At the vdW-DF-cx level, Au3Mg2Sb (P-3m1, No. 164) shows a volume of 19.1 Å³/atom.
At the HSE06 level, La2GaFeO6 (R-3) (remark: not the ground state) shows a volume of 11.9 Å³/atom.
At the HSE06 level, TiZrSb (I4mm) shows a volume of 20.2 Å³/atom.
According to r²SCAN+D3(BJ)-ATM, CsKNb2O6 (R3m) has a volume of 14.0 Å³/atom.
According to PBEsol, Ag4Pd4Ge (I4/mmm) has a volume of 15.5 Å³/atom.
According to r²SCAN, GaZnTi6 (Pm-3, No. 200) has a volume of 16.0 Å³/atom.
In the lab, CB4Cl6O (R3m) at ambient pressure shows a volume of 22.69 Å³/atom (292 K, diffraction). According to rVV10, CB4Cl6O (R3m) (at 3 GPa) has a volume of 18.0 Å³/atom.
At the r²SCAN level, Pt9AlGa2 (P-3m1) shows a volume of 14.9 Å³/atom.